Calculations on Y₂GeBr₂ (R3̄m) with LDA (remark: doubtful: the gap is so narrow that the bands may be crossed or inverted) yield a calculated band-gap energy of 0.11 eV.
Calculations on Ba₃MoO₆ (C2/m) with HSE yield a calculated band-gap energy of 3.31 eV.
Calculations on BaNiSnSb (Cmcm) with HSE yield a calculated band-gap energy of 0.00 eV.
Calculations on LuPO₄ (P4/nbm) with HSE yield a calculated band-gap energy of 6.35 eV. Measurements on LuPO4 (I41/amd) find a band gap of 8.3 eV.
With HSE, we obtain for La₂Lu₂S₄TeSe (C2) a calculated band-gap energy of 2.73 eV.
Calculations on ScSe (P6̄m2) with MS-B86bl yield a calculated band-gap energy of 0.00 eV.
With HSE, we obtain for GaAl3P3N (Amm2) a calculated band-gap energy of 0.30 eV.
With HSE, we obtain for TiNb₃B₄ (Pmm2) a calculated band-gap energy of 0.00 eV.
Calculations on MgCd₃S₂Se₂ (R3m) (under 1.5 GPa) with HSE yield a calculated band-gap energy of 1.88 eV.
Calculations on In₅As₄Sb (R3m) (-0.75% strain applied along the [112̄0] axis) with mBJ yield a calculated band-gap energy of 0.00 eV.
Calculations on Pd₆InSn (Fm3̄m) with MS2 yield a calculated band-gap energy of 0.00 eV.
Calculations on K₂AlTlI₆ (R3) with LDA yield a calculated band-gap energy of 1.75 eV.
With DD-r2SCANH, we obtain for Ca₂CdTe₂S (Immm) (lattice fixed to that of Ca₂MgTe₂S) a calculated band-gap energy of 1.90 eV.
With DD-PBE0+SOC, we obtain for LaLu₃S₄F₄ (Imm2) a calculated band-gap energy of 3.47 eV.
Calculations on BaSr₃Co₂Pd₂N₂ (Fmmm) (biaxially strained by +0.5% in the (010) plane) with r2SCAN+SOC yield a calculated band-gap energy of 0.00 eV.
With HSE, we obtain for CsLiOsO₄ (I4̄) a calculated band-gap energy of 2.29 eV.
With HSE, we obtain for Hf4NiSi (I422) a calculated band-gap energy of 0.00 eV.
Calculations on BaSr₂S₃ (Immm) with HSE yield a calculated band-gap energy of 3.30 eV.
Calculations on GeTe₂ (Fdd2) (biaxially strained by +3% in the (001) plane) with HSE yield a calculated band-gap energy of 1.41 eV. When GeTe2 (phase not stated) is measured, the optical gap is 0.84 eV (film, annealed at 80 °C, partly crystallised, Tauc plot).
With HSE, we obtain for CaCuTeF (P4/nmm) (+1.5% equibiaxial strain in (001), other strain components zero) a calculated band-gap energy of 2.50 eV.
Calculations on wurtz-stannite MgCu₂SiS₄ with r²SCAN yield a calculated band-gap energy of 2.22 eV. Measurements on it find a band gap of 3.2 eV (orthorhombic).
With GGA-PBEsol, we obtain for Tl2PbCl6 (P-3m1) a calculated band-gap energy of 1.14 eV.
With HSE, we obtain for TiSe₂ (Pbcn) a calculated band-gap energy of 0.55 eV. Experimentally, TiSe2 (P-3m1) has a band gap of 0.07 eV.
Calculations on Zn₄STe₃ (R3m) with GW (G₀W₀@HSE06) yield a calculated band-gap energy of 1.81 eV.
Calculations on GaAlO₃ (R3m) (under 0.5 GPa) with HSE06+D3(BJ) yield a calculated band-gap energy of 3.66 eV. When GaAlO3 (alloy, R-3c) is measured, the band gap is 6.45 eV (film, XPS energy-loss onset).
With DD-r2SCANH, we obtain for Zn₅CdS₄Te₂ (Cm) a calculated band-gap energy of 2.05 eV.
Calculations on CoHgC4N4Se3S (P1) with evGW0@r2SCAN yield a calculated band-gap energy of 3.52 eV.
With PBEsol+DMFT, we obtain for CuCo₅ (P6̄2m) a calculated band-gap energy of 0.00 eV.
With rev-vdW-DF2, we obtain for MgTaRu₂ (Fm3̄m) a calculated band-gap energy of 0.00 eV.
With LDA, we obtain for In3P2As (Imm2) a calculated band-gap energy of 0.25 eV.
With r²SCAN, we obtain for SrCd₂TeO₆ (R3̄) a calculated band-gap energy of 2.24 eV.
Calculations on Cu₂MnSiSe₄ (Fmm2) with HSE yield a calculated band-gap energy of 1.82 eV.